Computed values

PET-OMat-S (machine-learned potential) predicts that monoclinic Ag3Co3Sn2 [Pm, #6] (remark: without LO-TO splitting) has a highest zone-center phonon of 204 cm-1. LAK predicts that tetragonal Sr2Ti2As2OF2 [I4/mmm, #139] has a calculated band gap of 0.0 eV. GGA-PBE predicts that Al [R-3c] has a density of states within about 0.2 eV of the Fermi level of 0.416 states/eV per atom. GGA-PBE gives trigonal W2Mo [P-3m1, #164] a volume of 16 Å³/atom. PET-OMAD-S (machine-learned potential) predicts that rhombohedral Nb2Zr3N5 [R-3m, #166] has a bulk modulus of 259 GPa. r²SCAN gives tetragonal Al3As2Sb [I-4m2, #119] (remark: doubtful) an electron effective mass of 0.35 m_e. PET-MAD-S 1.6 (machine-learned potential) predicts that InAlN2 [P3m1] (+0.5% uniaxial strain along [0001]) has a volume of 13 Å³/atom. In experiments on CuI (F-43m), the band gap is 3.1 eV (zincblende). GW (G0W0@LDA) gives zinc-blende copper(I) iodide (started as zinc blende) a calculated band gap of 2.1 eV. In experiments on RuS2 (Pa-3), the volume is 14.72 Å³/atom (diffraction). PET-OMAD-S (machine-learned potential) gives pyrite-type ruthenium disulfide a volume of 14 Å³/atom. GGA-PBEsol gives cubic NaMo2O4 [Fd-3m, #227] (remark: not the ground state) a density of 5.443 g/cm³, a mean distance to the nearest neighbour of 2.081 Å, a lattice constant a of 8.797 Å and a mean distance from the Na site to its 4 nearest neighbours of 2.142 Å. In the lab, unstrained CrTe (NiAs type, P63/mmc) shows an ordered moment of 2.45 μB (for Cr). BLYP predicts that NiAs-type chromium monotelluride (-3% biaxial strain in the (0001) plane, other dimensions held) has a density of states within about 0.2 eV of the Fermi level of 0.538 states/eV per atom, a mean Fermi velocity of 3.471 10⁵ m/s, a spin polarisation near the Fermi level of 48.96 % and a largest spin moment on one atom of 3.748 μB. LDA gives cubic CoNi [Fd-3m, #227] (remark: doubtful: it includes the strain energy of another functional's geometry) an energy relative to the R-3m order of -0.269 meV/atom.